crystal, symmetry, experimental value, theory, average volume per atom [Å^3/atom]
trigonal NiAuSn2, No. 164, -, r²SCAN, 19.5
hexagonal Ni6Si2B, No. 189, volume = 10.38 Å³/atom (diffraction), PBEsol, 10.0
orthorhombic MnNbI6, No. 58, -, r2SCAN+U+rVV10, 36.7
cubic TaFeRuAl, No. 216, -, r²SCAN, 13.7
orthorhombic Er5Si2Sb2, No. 64, -, LDA, 23.3
monoclinic Ir3Se5Br, No. 8, -, r2SCAN+rVV10, 20.2
hexagonal LiGaSn, No. 186, -, r²SCAN, 20.9
K3LaBi2, Ibam, -, r²SCAN, 48.0